DFT results

SevenNet-l3i5 (machine-learned potential) predicts that tetragonal Nb1 Pt1 (P4/nmm) has a volume per atom of 17.0 Å^3/atom. vdW-DF-cx predicts that NaFeP (P4/nmm) (at 4.5 GPa) has a volume per atom of 14.9 Å^3/atom. BEEF-vdW gives monoclinic C18H10Cl2N2O4 (P2_1/c) (at 2 GPa) a volume per atom of 10.0 Å^3/atom. When C18H10Cl2N2O4 (P21/c) at ambient pressure is measured, the volume is 10.73 Å³/atom (305 K, diffraction). WC predicts that Cu2SiTe3 (Imm2) (at 2 GPa) has a volume per atom of 25.5 Å^3/atom. DFT-PBEsol gives Nb2Mo2CN3 (P3m1) (at 6 GPa) a volume per atom of 10.2 Å^3/atom. EAM (force field) predicts that tetragonal Ta5 Ti2 (I4/mmm) (biaxial ε∥ = -3.6%, (100) plane) has a volume per atom of 17.5 Å^3/atom. DFT-r2SCAN predicts that rhombohedral Al4 As4 S1 Zn1 (R3m) (biaxial ε∥ = -2.4%, (0001) plane) has a volume per atom of 21.5 Å^3/atom. rigid-ion Morse (force field) gives rhombohedral Al1 O6 Sc1 Zn3 (R3m) a volume per atom of 11.0 Å^3/atom. DFT-r2SCAN gives monoclinic Al15 La3 O37 Zr5 (Cc) (remark: doubtful: the cell isn't fully relaxed) a volume per atom of 11.1 Å^3/atom. PET-MAD-S 1.6 (machine-learned potential) predicts that NiAs-type niobium monosulfide (P6_3/mmc) has a volume per atom of 15.7 Å^3/atom. Measurements on it find a volume of 15.42 Å³/atom (diffraction). DFT-r2SCAN gives Ag2CdSiS2Se2 (C2) (-0.8% uniaxial strain along [010]) a volume per atom of 23.8 Å^3/atom. DFT-r2SCAN gives orthorhombic La3 Li2 Sn2 (Immm) (biaxial ε∥ = -2.4%, (001) plane) a volume per atom of 29.0 Å^3/atom. PET-OMat-S (machine-learned potential) gives hcp Ta (P63/mmc) a volume per atom of 18.8 Å^3/atom. In the lab, Ta (P-421m) shows a volume of 18.34 Å³/atom (diffraction). DFT-PBEsol predicts that YScGe (I4/mmm) has a volume per atom of 22.5 Å^3/atom. DFT-PBEsol predicts that Rb3NbSe3Te (Cc) has a volume per atom of 36.5 Å^3/atom. DFT-PBEsol predicts that MnRu4Ge3 (I4/mmm) has a volume per atom of 13.3 Å^3/atom. BEEF-vdW gives tetragonal Pb1 Ta1 Y1 (P4/nmm) a volume per atom of 24.8 Å^3/atom. MACE-MPA-0 (machine-learned potential) predicts that orthorhombic Ge3 Se1 Te2 (Pmmn) has a volume per atom of 25.9 Å^3/atom. PET-OMat-S (machine-learned potential) predicts that TaNb2Co2Al7 (Cm) (-1.5% uniaxial strain along [010]) has a volume per atom of 15.0 Å^3/atom. MACE-MPA-0 (machine-learned potential) predicts that hexagonal B2 Nb4 Pt1 Se1 (P-6m2) has a volume per atom of 15.0 Å^3/atom. PET-OMat-S (machine-learned potential) gives Ru2Ni3 (Immm) a volume per atom of 12.0 Å^3/atom. DFT-PBEsol gives monoclinic Ca2 Cd1 O3 (C2/m) a volume per atom of 13.2 Å^3/atom. HSE06+D3 gives AlGaS2Se (Cmc21) (-1.6% biaxial strain in the (010) plane) a volume per atom of 20.5 Å^3/atom. PET-OMat-S (machine-learned potential) gives tetragonal Co4 Cu1 Sn5 (P4/mmm) a volume per atom of 16.5 Å^3/atom.